Computed values

Crystal	Symmetry	Case	Theory	Remark	Result	observed
VWCN	R3m	-	r²SCAN+rVV10	-	density of states within about 0.4 eV of the Fermi energy 0.469 states/eV per atom	-
ZrNb2Mo3C6	P2/m	-	rSCAN	-	density of states within about 0.4 eV of the Fermi energy 0.409 states/eV per atom	-
ZrNb2Ga9	C2/m, monoclinic	-	DFT-PBE	-	density of states within about 0.4 eV of the Fermi energy 0.227 states/eV per atom	-
ordered Hf0.5Zr0.25Ti0.25N	P2/m, monoclinic	Sn-on-Ti substitution (Sn_Ti), on 1 of 4 sublattice sites	SCAN	-	density of states within about 0.4 eV of the Fermi energy 0.358 states/eV per atom	-
HfNbCN	P-6m2, hexagonal	-	DFT-r2SCAN	-	density of states within about 0.4 eV of the Fermi energy 0.156 states/eV per atom	-
Ni6GaSi	P4/mmm, tetragonal	Pt-on-Ni substitution (Pt_Ni) (next to 4 Ga and 8 Ni), on 1 of 24 sublattice sites	revTPSS	doubtful	density of states within about 0.4 eV of the Fermi energy 0.652 states/eV per atom; spin polarization near E_F -29.78 %	-
alpha-Sn	-	-	DFT-PBEsol	-	density of states within about 0.4 eV of the Fermi energy 0.088 states/eV per atom; Voigt–Reuss–Hill shear modulus 21.86 GPa; VRH-averaged elastic modulus E 55.82 GPa; c11 62.11 GPa; c12 31.38 GPa; c44 27.69 GPa	C11 69 GPa (cubic, single crystal), C12 29.3 GPa (gray tin, 300 K), C44 36.2 GPa (gray tin, 300 K); Sn (I41/amd): Young's modulus 44.3 GPa (298 K, commercially pure); Sn (β (tetragonal), I41/amd): shear modulus 20.6 GPa
TiCrC2	R-3m, rhombohedral	-	DFT-PBE	doubtful	density of states within about 0.4 eV of the Fermi energy 0.589 states/eV per atom	-
SrPb3	Pm-3m, cubic	-	DFT-PBEsol	doubtful	density of states within about 0.4 eV of the Fermi energy 0.452 states/eV per atom	-
pyrite-type PdAs2	-	Sb-on-As substitution (Sb_As), on 1 of 16 sublattice sites	DFT-PBE	-	density of states within about 0.4 eV of the Fermi energy 0.293 states/eV per atom	-
bcc V	-	neutral C interstitial (C_i), 32-atom supercell	DFT-PBE	-	density of states within about 0.4 eV of the Fermi energy 1.406 states/eV per atom	-
TaMo3Se8	-	Bi-on-Mo substitution (Bi_Mo) (site 2 of 3) in a sheet, on 1 of 9 sublattice sites	optB86b-vdW	-	density of states within about 0.4 eV of the Fermi energy 0.396 states/eV per atom	-
NbV5Ga2	P-4m2, tetragonal	-	DFT-r2SCAN	-	density of states within about 0.4 eV of the Fermi energy 1.273 states/eV per atom	-
Hf2CN	R-3m, rhombohedral	neutral C antisite on the N site (C_N), 28-atom supercell	DFT-PBE	-	density of states within about 0.4 eV of the Fermi energy 0.213 states/eV per atom	-
Hf2TiNbN4	Pmn21, orthorhombic	-	DFT (LDA)	-	density of states within about 0.4 eV of the Fermi energy 0.365 states/eV per atom	-
KTiSn2O6	Amm2, orthorhombic	-	DFT-PBEsol	-	density of states within about 0.4 eV of the Fermi energy 0.178 states/eV per atom	-
In2AuSb3	Cm, monoclinic	Cd-on-In substitution (Cd_In), on 1 of 10 sublattice sites	DFT-r2SCAN	-	density of states within about 0.4 eV of the Fermi energy 0.465 states/eV per atom	-
Fe3Co2Ni3	P-4m2	Zn substituting for Ni (site 1 of 3), 16.7% Zn	DFT-PBEsol	-	density of states within about 0.4 eV of the Fermi energy 0.861 states/eV per atom; spin polarization near E_F -51.72 %; net magnetic moment of the simulation cell (spin only) 25.19 μ_B; largest atomic spin magnetic moment 2.652 μ_B	-
W	Im-3m	neutral C interstitial, 32-atom cell	DFT-PBE	-	density of states within about 0.4 eV of the Fermi energy 0.509 states/eV per atom	-
Ti2HfCN2	P3m1, trigonal	W-on-Hf substitution (W_Hf), on 1 of 4 sublattice sites	DFT-PBE	-	density of states within about 0.4 eV of the Fermi energy 0.380 states/eV per atom	-
Hf9W4S	P63/mmc	-	DFT-r2SCAN	-	density of states within about 0.4 eV of the Fermi energy 0.710 states/eV per atom	-
A15 Cr3Si	-	-	LAK	-	density of states within about 0.4 eV of the Fermi energy 0.633 states/eV per atom	-
Ti3VSi2C2	P3m1	neutral C vacancy (next to 3 Ti and 3 V), 32-atom cell	DFT-r2SCAN	doubtful: the average over energy may be far from the value at the Fermi level itself, and can even change the other way	density of states within about 0.4 eV of the Fermi energy 0.502 states/eV per atom	-
shandite-type Rh3Pb2Se2	-	-	DFT-PBEsol	-	density of states within about 0.4 eV of the Fermi energy 0.494 states/eV per atom	-
MnB2	P6/mmm, hexagonal	-	DFT-r2SCAN	not the ground state	density of states within about 0.4 eV of the Fermi energy 0.394 states/eV per atom; spin polarization near E_F 9.68 %; largest atomic spin magnetic moment 2.314 μ_B	ordered moment 2.6 μB (for Mn, by neutron diffraction)
PtTe	R-3m	Li substituting for Pt, 1 in 14	DFT-PBE	-	density of states within about 0.4 eV of the Fermi energy 0.487 states/eV per atom	-
TiGeSi	F222, orthorhombic	Sn-on-Si substitution (Sn_Si), on 1 of 12 sublattice sites	DFT-r2SCAN	-	density of states within about 0.4 eV of the Fermi energy 0.358 states/eV per atom	-
Nb2CN	P-3m1, trigonal	with +2% equibiaxial strain applied parallel to (0001)	WC	-	density of states within about 0.4 eV of the Fermi energy 0.423 states/eV per atom	-
ordered GaAs0.5Sb0.5	R3m, rhombohedral	Si-on-Ga substitution (Si_Ga) (next to 3 As and 1 Sb), 25% Si-doped	TPSS	doubtful	density of states within about 0.4 eV of the Fermi energy 0.156 states/eV per atom	-
cubic Ti2C	-	-	DFT-PBE	-	density of states within about 0.4 eV of the Fermi energy 0.547 states/eV per atom	-
BaPtP	P213, cubic	-	DFT-PBE	-	density of states within about 0.4 eV of the Fermi energy 0.406 states/eV per atom	-
TiPt3Si4	Pm, monoclinic	Ga-on-Si substitution (Ga_Si) (site 1 of 4), on 1 of 16 sublattice sites	DFT-PBE	-	density of states within about 0.4 eV of the Fermi energy 0.504 states/eV per atom	-